Computed values

FeNiGe2 in P6/mmm (1 + 1 superlattice) was studied in optB86b-vdW, where its net magnetic moment μ equals 0.3 μ_B/atom.

Within r²SCAN+D3(BJ), a two-dimensional (2D) nanosheet of Po$_2$Bi$_2$S (bilayer, parallel stacking, Po over Bi) is found to have an adhesion energy between the two layers of 0.334 J m⁻².

Cu$_2$AlGaTe$_4$ in Pc (m/n superlattice, m = 2, n = 2) was studied in r²SCAN, where its reciprocal of the direction-averaged inverse hole effective mass equals 0.228 mₑ.

delafossite copper indium oxide in R$\bar{3}$m was studied in SevenNet-0 (machine-learned potential), where its formation energy per atom equals -1.2 eV per atom.

Within r²SCAN, MoCr5AlGa in P-4m2 (2 + 2 superlattice) is found to have a ρ of 7.577 g cm⁻³, a ⟨d$_{NN}$⟩ of 2.350 angstrom, a lattice constant a of 4.616 angstrom, a cell length c of 9.310 angstrom, an average distance between Ga and its 12 nearest neighbours of 2.590 angstrom and an average distance between Al and its 12 nearest neighbours of 2.587 angstrom.

Ba$_2$Mg$_4$Au$_2$ZnCd in P4mm (m/n superlattice, m = 1, n = 1) was studied in PBEsol, where its formation energy per atom equals -0.4 eV per atom.

B$_2$AsP in P$\bar{4}$m2 (m/n superlattice, m = 3, n = 3) was studied in PBEsol, where its electron effective mass equals 0.33 mₑ.

Zr2NbVC2N2 in P2/m (2 + 2 superlattice) was studied in r²SCAN, where its average distance between Nb and its 6 nearest neighbours equals 2.265 angstrom and its average distance between V and its 6 nearest neighbours equals 2.218 angstrom.

Within MACE-MPA-0 (machine-learned potential), TiCo2Rh in P4/mmm is found to have a Hill shear modulus of 84.33 GPa, a Young's modulus (Voigt–Reuss–Hill average) of 219.2 GPa, an elastic stiffness coefficient c$_{11}$ of 288.6 GPa, an elastic stiffness coefficient c$_{12}$ of 180.4 GPa, an elastic stiffness coefficient c$_{13}$ of 149.2 GPa and an elastic stiffness coefficient c$_{33}$ of 184.2 GPa.

Within HSE06, ZnSiSbAs in C2 (m/n superlattice, m = 3, n = 3) is found to have a reciprocal of the direction-averaged inverse hole effective mass of 0.265 mₑ.

ZrTiPt2Ni2Cd2 in P-4m2 (1 + 1 superlattice) was studied in PBEsol, where its cell volume per atom equals 15 Å³ per atom.

HgCu$_2$SbSe$_2$S$_2$ in Fmm2 (m/n superlattice, m = 1, n = 1) was studied in WC (remark: doubtful: the average over energy may be far from the value at the Fermi level itself, and can even change the other way), where its DOS within ~0.4 eV of E$_F$ equals 0.333 states/eV per atom.

MoWCoNi in P4/mmm (m/n superlattice, m = 2, n = 2) was studied in PBEsol, where its K$_0$ equals 277 GPa.

Within vdW-DF2, Na2TiAlTe4 in P-3m1 (1 + 1 superlattice) is found to have a formation energy per atom of -0.7 eV per atom.

Within PBEsol, Mg$_2$RuIrZn$_2$ in Cm (m/n superlattice, m = 2, n = 2) is found to have a cell volume per atom of 15 Å³ per atom.

Within HSE06, Ti$_4$Ga$_2$GeC in P$\bar{3}$m1 (m/n superlattice, m = 1, n = 1) is found to have a theoretical energy gap of 0.0 eV.

HfLi$_2$Au$_2$Hg in Cm was studied in TM (remark: doubtful: it includes the strain energy of another functional's geometry), where its formation energy per atom equals -0.3 eV per atom.

Ag$_2$SnAsSe$_4$ in P1 was studied in PBEsol, where its formation energy per atom equals -0.2 eV per atom.

TiMoSe2Te2 in P3m1 was studied in r²SCAN+rVV10, where its formation energy per atom equals -0.7 eV per atom.

Rh2Cu3Ni3 in Pmmn (2 + 2 superlattice) was studied in PET-OMat-S (machine-learned potential), where its formation energy per atom equals 0.1 eV per atom.

Ba$_2$GaNbO$_6$ in Fm$\bar{3}$m was studied in optB88-vdW, where its theoretical energy gap equals 3.4 eV.

Within PET-OMat-S (machine-learned potential), silver aluminium diselenide in Pmn2$_1$ is found to have a cell volume per atom of 26 Å³ per atom. In the lab, AgAlSe2 (I-42d) shows a volume of 23.83 Å³/atom (diffraction).

TiAlRu in Pmma (m/n superlattice, m = 2, n = 2) was studied in PBEsol, where its Debye characteristic temperature from elastic data equals 426.8 K.

TiPtIn in P63/mmc was studied in HSE06 (remark: doubtful: it includes the strain energy of another functional's geometry), where its formation energy per atom equals -0.7 eV per atom.